Computed values

tetragonal Rb2BaCl4 [I-42d, no. 122] | r²SCAN0 | magnetic moment: 0.00 μB per atom
δ-lithium aluminum oxide | r²SCAN | volume: 7.8 Å³ per atom; vs experiment: LiAlO2 (P41212): volume 10.52 Å³/atom (diffraction)
tetragonal Cs2TaOI5 [I4mm, no. 107] | r²SCAN+rVV10 | magnetic moment: 0.00 μB per atom
rhombohedral K3Cu3P2 [R-3m, no. 166] | an optimally tuned hybrid (PBE-based, with a spin-orbit correction) | theoretical excess of the least direct gap over the band gap, by the optimally tuned hybrid: 0.00 eV